First-principles data

crystal  symmetry  case  method  remark  result  measured
monoclinic Sc<sub>4</sub>ZrN (scandium zirconium nitride)  C2/c, no. 15  -  DFT-r2SCAN  -  cell volume per atom 20.2 Å³/atom  -
tetragonal intermetallic HfV<sub>2</sub>In  P4/mmm, no. 123  -  SCAN  not the ground state; doubtful  average DOS within approximately ±0.2 eV of the Fermi level 1.290 states/eV per atom; average band velocity magnitude at E<sub>F</sub> 2.211 10⁵ m/s  -
orthorhombic ordered Ta<sub>0.5</sub>Nb<sub>0.5</sub>N  Pmma, no. 51  -  LAK  doubtful: it includes the strain energy of another functional's geometry  enthalpy of formation -1.11 eV/atom  -
SmNiRuGe2  I-4m2  -  DFT-r2SCAN  -  net spin moment 1.14 μ_B/atom  -
cubic intermetallic TiV<sub>4</sub>Mo  F-43m, no. 216  -  DFT-r2SCAN  -  cell volume per atom 14.4 Å³/atom  -
tetragonal intermetallic PdCuSn<sub>4</sub>  P4/mmm, no. 123  under uniaxial strain of +1.5% in the [001] direction  mBEEF  -  average DOS within approximately ±0.2 eV of the Fermi level 0.321 states/eV per atom  -
orthorhombic Sc<sub>3</sub>SbIn<sub>2</sub>F<sub>14</sub>  Imm2, no. 44  -  N12-SX  -  strong-absorption onset (α = 10 μm⁻¹) 5.595 eV; optical reflectance for 589 nm light 6.836 %; refractive index at 589 nm 1.708; k at 589 nm 0.000; refractive index at 193 nm 2.090; k at 193 nm 0.917  -
triclinic C<sub>20</sub>H<sub>14</sub>N<sub>2</sub>  P-1, no. 2  at 1 GPa  r2SCAN+D3(BJ)  -  m<sub>h</sub>* (harmonic average over directions) 2.686 m_0  -
tetragonal intermetallic La<sub>2</sub>Y<sub>4</sub>Li<sub>5</sub>Cu  I4/mmm, no. 139  -  MVS  -  average DOS within approximately ±0.4 eV of the Fermi level 1.001 states/eV per atom  -
pyrite-type PtP2  Pa-3  -  HSEsol  -  computed lowest direct bandgap 2.090 eV  -
monoclinic C<sub>38</sub>H<sub>22</sub>  P2<sub>1</sub>/c, no. 14  -  r2SCAN+D3(BJ)  -  cell volume per atom 10.2 Å³/atom  volume 10.64 Å³/atom (173 K, diffraction)
BaIrIn2  Cmcm  at 1 GPa  DFT (LDA)  -  cell volume per atom 23.9 Å³/atom  BaIrIn2 (Cmcm) at ambient pressure: volume 25.71 Å³/atom (diffraction)
cubic SrPtF<sub>6</sub> (strontium platinum fluoride)  Fm-3m, no. 225  -  DFT-PBEsol  doubtful  m<sub>h</sub>* (harmonic average over directions) 5.710 m_0  -
trigonal Zn<sub>3</sub>SiO<sub>2</sub>F<sub>6</sub>  P-3m1, no. 164  -  SevenNet-l3i5+D3(BJ) (machine-learned potential)  -  elastic stiffness c44 25.06 GPa; isotropic Poisson ratio (VRH) 0.287  -
rhombohedral ordered Sn<sub>0.5</sub>Si<sub>0.125</sub>Ge<sub>0.375</sub>  R3m, no. 160  under uniaxial strain of -0.75% in the [0001] direction  DFT-r2SCAN  -  cell volume per atom 28.3 Å³/atom  -
Ni2SnSb  Amm2  -  PET-OMat-S (machine-learned potential)  -  G<sub>H</sub> 38.54 GPa; isotropic Young's modulus in the Voigt–Reuss–Hill (VRH) scheme 103.3 GPa; maximum zone-centre phonon frequency ω<sub>max</sub> of the modelled cell 212.2 cm⁻¹; isotropic Poisson ratio (VRH) 0.340; polycrystalline P-wave velocity 4.236 km/s; transverse sound velocity v<sub>t</sub> of the polycrystalline aggregate 2.088 km/s  -